Calculated properties

ReTiSe<sub>4</sub> [Cmmm] / OFR2 / E<sub>f</sub> -0.50 eV per atom
ZrTiS<sub>4</sub> [P2/m] / LDA / V/N 19.1 Å^3/atom
C9Fe3O9Te2 [P-1], at 0.5 GPa / rVV10 / V/N 16.1 Å^3/atom [lab value: C9Fe3O9Te2 (P-1) at ambient pressure: volume 17.23 Å³/atom (diffraction)]
strontium zirconium oxide [Cmcm], 5 GPa / HSE / theoretical smallest direct gap 5.197 eV
La<sub>4</sub>PdO<sub>7</sub> [C2/m], ε_[100] = -3%, uniaxial / MACE-MPA-0+D3(BJ) (machine-learned potential) / V/N 15.4 Å^3/atom [lab value: unstrained La4PdO7 (C2/m): volume 15.51 Å³/atom (diffraction)]
L10 FeNi [P4/mmm] / WC / density of states within about 0.2 eV of the Fermi energy 0.642 states/eV per atom / mean Fermi speed 4.481 10⁵ m/s / spin polarization near the Fermi level -23.86 % / largest local magnetic moment (spin contribution) 2.518 μB [lab value: FeNi (alloy, Fm-3m): ordered moment 2.6 μB (for Fe, neutron diffuse scattering)]
L12 PuPt<sub>3</sub> / HSE (remark: doubtful) / net spin moment 1.05 μ_B/atom
Sc<sub>5</sub>C [R-3m] / r²SCAN / E<sub>f</sub> -0.27 eV per atom
Na2FeSnS4 [Fmm2], on the lattice of Ag2FeSnS4 / LDA / net spin moment 0.00 μ_B/atom
BiZnPTe [R-3m], biaxial ε<sub>∥</sub> = -0.5%, (0001) plane / rev-vdW-DF2 / V/N 25.9 Å^3/atom
PbCd<sub>2</sub>Se<sub>3</sub> [P3m1] / PBEsol0 / theoretical smallest direct gap 2.448 eV
hexagonal diuranium trinitride / PET-OMat-S (machine-learned potential) (remark: without LO-TO splitting) / highest optical phonon frequency at Γ 469 cm⁻¹